First-principles data

GeSi (Pmma, No. 51), (1 0 0) surface plane, 3.9 Å film, hydrogen-capped by PBEsol -> calculated lowest direct band-gap energy E_dir 2.097 eV
HfZrO4 (hafnium zirconate) (I41/a, No. 88), (1 1 0) surface plane, 3.6 Å film by HSE06@PBE -> calculated lowest direct band-gap energy E_dir 5.649 eV
cooperite (platinous sulfide) by HSE06 -> calculated lowest direct band-gap energy E_dir 1.701 eV [experiment: optical gap 0.8 eV (tetragonal, B17, polycrystal)]
A-type lutetium sesquioxide (P-3m1, No. 164), (0001) surface plane, 11.4 Å film by PBEsol -> calculated lowest direct band-gap energy E_dir 3.671 eV [experiment: bulk Lu2O3 (Ia-3): band gap 5.5 eV (optical edge)]
Mg2CdHg2S2Te3 (Cm) by r2SCAN -> calculated lowest direct band-gap energy E_dir 0.922 eV
2H-WS2 (P63/mmc), sheet, 2 layers by LDA -> calculated lowest direct band-gap energy E_dir 1.829 eV [experiment: bulk WS2 (P63/mmc): smallest direct gap 1.98 eV (300 K, A exciton transition energy, exciton binding not added)]
wurtzite zinc monosulfide by GLLB-SC -> calculated lowest direct band-gap energy E_dir 4.069 eV [experiment: band gap 3.91 eV (2H, 2 K, gap at Gamma)]
AlInO3 (R3c, No. 161), (11-20) surface plane, 5.2 Å film by HSE06 -> calculated lowest direct band-gap energy E_dir 2.894 eV
SnSe2 (stannic selenide) (Fd-3m, No. 227), (0 0 1) surface plane, 8.3 Å film by r2SCAN -> calculated lowest direct band-gap energy E_dir 0.585 eV [experiment: bulk SnSe2 (CdI2 type, P-3m1): smallest direct gap 1.97 eV (single crystal, 77 K, allowed direct transitions, optical absorption edge)]
Al4AsP2Sb (Cm, No. 8), (0 1 0) surface plane, 4.1 Å film by PBE+D3(BJ) -> calculated lowest direct band-gap energy E_dir 2.068 eV
TlSe-type thallium indium selenide by PBEsol -> calculated lowest direct band-gap energy E_dir 0.400 eV [experiment: smallest direct gap 1.36 eV (TlSe type, single crystal, forbidden direct transition fit, optical absorption)]
PbO (Pmn21), sheet, 2 layers by r2SCAN+rVV10 -> calculated lowest direct band-gap energy E_dir 2.459 eV [experiment: bulk PbO (P4/nmm): smallest direct gap 2.84 eV (300 K, optical absorption)]
BN (boron nitride) (P-6m2, No. 187) by HSE06@PBE -> calculated lowest direct band-gap energy E_dir 5.835 eV [experiment: BN (hexagonal (layered), P63/mmc): smallest direct gap 6.42 eV (film, 300 K, photocurrent excitation spectroscopy)]
wurtzite beryllium selenide, (11-20) surface plane, 7.3 Å film by HSE03 -> calculated lowest direct band-gap energy E_dir 3.939 eV [experiment: bulk BeSe (zincblende, F-43m): smallest direct gap 5.5 eV (direct gap at zone centre)]
Ga2AlSb3 (P3m1) by PBE (remark: doubtful: the gap is so narrow that the bands may be crossed or inverted) -> calculated lowest direct band-gap energy E_dir 0.052 eV
As2Se3 (diarsenic triselenide) (P21/c, No. 14), nanosheet, 2 layers by HSEsol -> calculated lowest direct band-gap energy E_dir 1.999 eV [experiment: bulk As2Se3 (phase not stated): smallest direct gap 2.0 eV (single crystal, 300 K, optical absorption)]
ZrTiO4 (zirconium titanate) (Pmn21, No. 31) by HSE06 -> calculated lowest direct band-gap energy E_dir 5.079 eV [experiment: ZrTiO4 (alloy, Pbcn): band gap 3.65 eV (diffuse reflectance at room temperature)]
LaTi2TaO8 (I-4m2), (100) surface, 7.1 Å film by PW91 -> calculated lowest direct band-gap energy E_dir 3.164 eV
Cl2KNa (R-3m, No. 166), (11-20) surface plane, 8.5 Å film by HSE06@PBE -> calculated lowest direct band-gap energy E_dir 5.649 eV
rutile TiO2 (P42/mnm), (110) surface, 13.0 Å film by r2SCANh -> calculated lowest direct band-gap energy E_dir 3.351 eV [experiment: bulk TiO2 (rutile, P42/mnm): smallest direct gap 3.2 eV]
cubic double perovskite barium yttrium niobate, (1 1 0) surface plane, 12.0 Å film by r2SCAN+rVV10 -> calculated lowest direct band-gap energy E_dir 2.842 eV [experiment: bulk Ba2YNbO6 (Fm-3m): band gap 3.8 eV (powder, diffuse reflectance)]
Bi2MgO6Ti (R-3, No. 148), (11-20) surface plane, 11.3 Å film by PBE+rVV10L -> calculated lowest direct band-gap energy E_dir 2.212 eV
AlN2Sc (P4/mmm, No. 123), (1 1 0) surface plane, 6.4 Å film by HSEsol -> calculated lowest direct band-gap energy E_dir 2.355 eV
MgO2Pb (P4/nmm, No. 129), (1 0 0) surface plane, 6.4 Å film by PBE -> calculated lowest direct band-gap energy E_dir 2.207 eV
MgSnO2 (P21/m), (010) surface, 7.0 Å film by AM05 -> calculated lowest direct band-gap energy E_dir 1.695 eV
Cs2PtH3F3 (Fmm2), (110) surface, 12.4 Å film by r2SCAN -> calculated lowest direct band-gap energy E_dir 2.977 eV
S2SeZn3 (Imm2, No. 44), (0 1 0) surface plane, 11.6 Å film by PBEsol+U -> calculated lowest direct band-gap energy E_dir 2.299 eV
4H-germanium, (0001) surface plane, 20.0 Å film, hydrogen-capped by PBEsol (remark: doubtful: the gap is so narrow that the bands may be crossed or inverted) -> calculated lowest direct band-gap energy E_dir 0.076 eV
1T-platinum disulphide (P-3m1, No. 164), nanosheet, 3 layers by rev-vdW-DF2 -> calculated lowest direct band-gap energy E_dir 1.097 eV
rhombohedral germanium(II) selenide, (11-20) surface plane, 21.5 Å film by HSE06@PBE -> calculated lowest direct band-gap energy E_dir 0.672 eV [experiment: bulk GeSe (orthorhombic layered, Pnma): smallest direct gap 1.21 eV (300 K, photoreflectance)]
Mg3ZnCd2Te6 (Cm), (010) surface, 20.4 Å film by HSE06@PBE -> calculated lowest direct band-gap energy E_dir 2.349 eV
PbSe2Sn (R-3m, No. 166), (11-20) surface plane, 8.7 Å film by PBE -> calculated lowest direct band-gap energy E_dir 0.994 eV